DFT results

Within harmonic transition-state theory on optB88-vdW//rev-vdW-DF2, the reaction SiH2Cl2* → SiHCl2* + H* on Si-terminated C54-TiSi2(111) precovered with 10.3 Cl per nm² (1.36 nm² cell) (remark: the same calculation in rev-vdW-DF2 missed its lab check on clean surfaces' barriers; the surface itself rearranges; the layer rearranges into a higher form than its reference, and a lower one may exist; an adsorbed state may be short-lived; the layer rearranges into a lower form than its reference; the layer has a lower arrangement that the search missed; counts from the reactant's rearranged layer; the top may be too high, as its layer is in a higher form than the reactant's; may include a further rebuilding of the surface) is found to have a log10 of the backward rate constant in s⁻¹ (300 °C, per site at unit coverages) of -1.3.
An In atom (bonded to 5 O; 2.66 Å from the defect) at interstitial H (charge -1; as a hydroxyl; nearest metals In at 2.4 Å, In at 2.7 Å, In at 2.7 Å, In at 2.7 Å and In at 2.8 Å) in a-InZnO (In:Zn = 5:1) was studied in r²SCAN (remark: not checked against measurements; a learned potential made the glass; it may ionize in a larger cell; metals trap two of the electrons, and in HSE06 such forms are almost never as stable as charge +1; without the cell's charged background, about 0.2 eV higher per unit of positive charge; with the core hole its sign may differ), where its initial-state In 1s binding-energy shift (relative to its element's mean in the defect-free film) equals -0.11 eV and its initial-state In 1s binding-energy shift (relative to the same atom without the defect) equals 0.02 eV.
Al(CH3CH(CH2)CH3)Br* → AlBr* + CH3CH(CH2)CH3* on the Al-terminated Al3Ta(110) surface was studied in rev-vdW-DF2 (remark: this method puts whole depositions too far uphill; the surface itself rearranges), where its reaction energy (each species adsorbed separately) equals 0.63 eV.
Within transition-state theory on optB88-vdW//r2SCAN+rVV10, the reaction N-H* + SnCl4 → N-SnCl3* + HCl on amorphous Si3N4 with 4.3 NH2 and 4.3 NH per nm² (1.16 nm² cell, gas at 10 Pa) (remark: r2SCAN+rVV10 missed its lab check on sticking probabilities; its edge-sharing tetrahedra may be unusually reactive; one patch of a glass that a learned potential made; the saddle may be that of another motion; the slab has a lower form) is found to have a log10 of the net rate per site in s⁻¹, ignoring competing reactions (150 °C) of 3.1, a log10 of the net rate per site in s⁻¹, ignoring competing reactions (250 °C) of 4.1, a log10 of the net rate per site in s⁻¹, ignoring competing reactions (350 °C) of 4.1 and a log10 of the net rate per site in s⁻¹, ignoring competing reactions (450 °C) of 3.9.
Within r²SCAN, a vacancy–Na defect pair (v_{O}–Na_{Zn}) in wurtzite ZnO (q = +1) is found to have a Bader charge of O (one atom 2.6 Å from the defect's centre) of -1.29 e, a Bader charge of O (mean over 2 atoms 2.7 Å from the defect's centre) of -1.29 e, a Bader charge of Zn (mean over 2 atoms 2.9 Å from the defect's centre) of 1.19 e, a Bader charge of Zn (one atom 3.0 Å from the defect's centre) of 1.21 e, a Bader charge of O (one atom 3.1 Å from the defect's centre) of -1.27 e and a Bader charge of Zn (one atom 3.1 Å from the defect's centre) of 1.27 e.
Within r2SCAN+rVV10//rev-vdW-DF2, a (110)-oriented surface of IrSi (Pnma) (outer planes as cut: Si/Si/Ir2/Si at depths of 0.0/0.4/0.9/1.4 Å, axes: 5.6 × 3.3 × 6.3 Å) (remark: not checked against measurements) is found to have a work function of 4.78 eV. When IrSi (Pnma) is measured, the work function is 5.08 eV (photoemission in UHV).
An O atom (bonded to 3 In and 1 Zn; 3.84 Å from the defect) at interstitial H (charge -1; as H on metal; nearest metals In at 1.9 Å, In at 1.9 Å, In at 3.0 Å, In at 3.1 Å and In at 3.4 Å) in a-InZnO (In:Zn = 2:1) was studied in r²SCAN (remark: such values missed their lab check; a learned potential made the glass; the structure isn't a minimum in HSE06; usually not the lowest form at this charge), where its quadrupole coupling C_Q of ¹⁷O equals -2.61 MHz and its field-gradient asymmetry η equals 0.77.
iron atom replacing hafnium in a free-standing 1T-HfS2 monolayer was studied in HSE (remark: a hybrid suits the metal reservoir poorly; a lower bound, as the guest's own compounds aren't counted; not checked against measurements), where its formation energy when neutral (Hf-rich, with Fe from bcc Fe) equals 5.16 eV and its formation energy when neutral (S-rich, with Fe from bcc Fe) equals -0.15 eV.
Zr2Ag (I4/mmm) (r2SCAN-relaxed structure) was studied in LAK + Boltzmann transport with a constant mean free path (remark: the same calculation in r2SCAN missed its lab check; the mean Hall coefficient's sign depends on the scattering that is assumed), where its ordinary weak-field Hall coefficient at 295 K (negative if electron-like) (field along a) equals 1.71 ×10⁻¹⁰ m³/C, its ordinary weak-field Hall coefficient at 295 K (negative if electron-like) (field along c) equals -1.09 ×10⁻¹⁰ m³/C and its ordinary weak-field Hall coefficient at 295 K (negative if electron-like) (averaged over directions) equals 0.778 ×10⁻¹⁰ m³/C.
Within HSE06 ΔSCF on r2SCAN+rVV10 geometries, a surface Zr atom (bonded to 6 O, and to F of the adsorbate; 1.5 Å below the adsorbate-free surface's top heavy atom) beside reacted XeF2 (split into Xe (with no bond to the surface) and 2 × F (on Zr)) on ZrO2(-111) (monoclinic, hydroxylated, bridging OH at 4.5 nm⁻²) (at a coverage of 0.75/nm²) (remark: its lab check passed, but had no case like this; its calibration, in a metal, may not carry over; other products may be lower; less sure for a transition metal in a compound) is found to have a core-level Zr 3d5/2 binding energy (from the vacuum level of the adsorbate-free surface, calibrated to one measured line) of 186.00 eV.
the strontium–lead neutral-atom pair in isolation (lowest-energy electronic solution found, classical scattering integral over the repulsive part of the pair potential, Sr impact on Pb at rest, energy as E_lab) was studied in scalar-relativistic r2SCAN (remark: not checked against measurements), where its nuclear stopping cross section (at 142 eV) equals 344 eV Å², its nuclear stopping cross section (at 427 eV) equals 645 eV Å², its nuclear stopping cross section (at 1423 eV) equals 1220 eV Å² and its nuclear stopping cross section (at 4269 eV) equals 1990 eV Å².
Within HSE06 on r2SCAN geometries, β-Ga2O3 (C2/m) with Sn on 8.33% of the Ga sites (3.2×10²¹ cm⁻³) (periodic array of neutral dopants, site beside 6 O, at the undoped r2SCAN lattice, site symmetry m, no spin-orbit coupling) (remark: not checked against measurements) is found to have a number of free electrons per dopant of 1 and a calculated band gap of the undoped host of 4.151 eV.
The reaction SiHCl2* → SiHCl* + Cl* (decomposition of an adsorbed fragment; the group's Cl moves to a surface Ge atom that is three or more bonds from its site, and its Si atom bonds to a surface Ge atom that is two bonds from its site) at the two atoms of one dimer (Ge-SiHCl2 and Ge-H) on otherwise clean Si(001)-2×1, with its top layer of Ge (2.36 nm² cell) was studied in r2SCAN+rVV10 (remark: this method missed its lab check on barriers; a state with two lone dangling bonds may have a lower, spin-polarized form), where its activation barrier equals 0.87 eV and its reverse barrier equals 0.61 eV.
An O atom (neighbours Ga at 1.82 Å (which has 4 O), Zn at 1.88 Å (3 O), In at 2.54 Å (4 O); 3.37 Å from the defect) at an O vacancy (charge 0; the missing O was bonded to 2 In and 1 Ga; nearest metals In at 1.5 Å, Ga at 1.9 Å, Zn at 3.0 Å, In at 3.1 Å and Ga at 3.4 Å) in InGaZnO4 in a low-density amorphous state at 4.75 g/cm³ was studied in HSE06 ΔSCF on r2SCAN geometries (remark: not checked against measurements; a learned potential made the glass; includes a lasting rearrangement of the glass), where its core-level O 1s binding-energy shift (relative to its element's mean in the defect-free film) equals -0.56 eV.
Within ωB97X-D3(BJ), gaseous Ga(O2CH) (name: (formato)gallium) is found to have a zero-point energy of 0.622 eV, a lowest harmonic wavenumber of 136 cm-1 and a highest harmonic wavenumber of 3054 cm-1.
Within DD-PBE0 on HSE06 geometries, Al substituting for Sn in rutile SnO2 (charge 0, spin 1/2, about C2v symmetry, nucleus: Sn with 6 O at 2.06 to 2.11 Å, 4.8 Å from the atom with the most spin) (remark: the isotropic part lacks core polarization) is found to have an isotropic ¹¹⁹Sn hyperfine coupling a of 10.1 MHz and an axial ¹¹⁹Sn hyperfine coupling b (A∥ = a + 2b) of 0.41 MHz.
Within rev-vdW-DF2, CH3CHCH(ads) → CH3CCH(ads) + H(ads) on Si-terminated Mo3Si(110) (remark: this method missed its lab check) is found to have an activation barrier from the adsorbed reactant of 0.74 eV.
the gas-phase dissociative ionization e⁻ + ZrCl2(NMe2)2 → ZrCl2(NMe2) + NMe2⁺ + 2 e⁻ was studied in r2SCAN-D4//ωB97X-D3(BJ) (remark: not checked against measurements; a ground state's spin is unsure; the ion is taken intact, though it has a lower isomer), where its thermochemical threshold energy at 0 K equals 12.21 eV.
Within scalar-relativistic LDA, the hydrogen–nitrogen neutral-atom pair in isolation (most stable electronic state found, E = 0 for the dissociated atoms) (remark: not checked against measurements) is found to have an interaction energy (0.25 Å apart) of 139.8 eV, an interaction energy (0.3 Å apart) of 94.40 eV, an interaction energy (0.35 Å apart) of 64.34 eV, an interaction energy (0.4 Å apart) of 43.83 eV, an interaction energy (0.45 Å apart) of 29.57 eV and an interaction energy (0.5 Å apart) of 19.52 eV.
Within r²SCAN, P dopant on the Si sublattice at the C core of the 30° Shockley partial on the basal plane in SiC (P6_3mc) (4H polytype, Burgers vector 1/3⟨1-100⟩, line along ⟨11-20⟩, glide plane (0001), core structure: glide set, with its core atoms paired along the line, one defect per 12.3 Å of line) (remark: this method missed its lab check in Si) is found to have a binding energy to the dislocation (positive if they attract, charge +1) of 0.31 eV.
Within ωB97M-V//ωB97X-D3(BJ), the gas-phase dissociation Mo(NtBu)2H2⁻ → Mo(NtBu)2H + H⁻ (remark: not checked against measurements) is found to have a dissociation energy at 0 K of 3.69 eV.
A free-standing wire, 1.27 nm across and running along [111], of Al (Fm-3m) (55 atoms per unit cell, T = 300 K, transport along the wire axis) was studied in r²SCAN (remark: not checked against measurements), where its ballistic conductance (Fermi level shifted by -0.2 eV) equals 9.34 G₀, its ballistic conductance (Fermi level shifted by -0.1 eV) equals 10.5 G₀, its ballistic conductance (Fermi level shifted by +0.1 eV) equals 12.4 G₀ and its ballistic conductance (Fermi level shifted by +0.2 eV) equals 13.4 G₀.
gaseous RhBr2 (name: rhodium dibromide) was studied in ωB97X-D3(BJ), where its Hirshfeld charge on the Rh atom equals 0.44 e, its Hirshfeld charge on each Br atom equals -0.22 e, its Hirshfeld spin population on the Rh atom equals 2.38 and its Hirshfeld spin population on each Br atom equals 0.31.
chromium atom replacing hafnium in a free-standing 1T-HfSe2 monolayer was studied in HSE (remark: such sites, shapes and spins missed their lab check), where its net spin moment (charge -1) equals 3 μB, its distance from the Cr atom to its nearest neighbour, Se (charge -1) equals 2.60 Å and its Bader charge of the Cr atom (charge -1) equals 1.28 e.